First-principles data

| compound | symmetry | theory | volume [Å³ per atom] | experimental value |
|---|---|---|---|---|
| monoclinic gallium oxide | - | PET-OMat-S (machine-learned potential) | 11 | volume 10.44 Å³/atom (273 K, diffraction) |
| orthorhombic HfTi3S7O | Amm2, no. 38 | SevenNet-l3i5 (machine-learned potential) | 20 | - |
| orthorhombic NbW | Cmme, no. 67 | DFT (PBE) | 17 | - |
| Zn4HfZr3O12 | R3 | DFT (PBEsol) | 12 | - |
| rhombohedral KNdO2 | R-3m, no. 166 | MACE-MPA-0 (machine-learned potential) | 18 | - |
| monoclinic MgCdZn8Se10 | Pm, no. 6 | PET-OMAD-S (machine-learned potential) | 23 | - |
| orthorhombic ordered MgSe0.5Te0.5 | Pmn2_1, no. 31 | DFT (PBEsol) | 30 | - |
| orthorhombic TaNb2N3 | Amm2, no. 38 | PET-OMat-S (machine-learned potential) | 11 | - |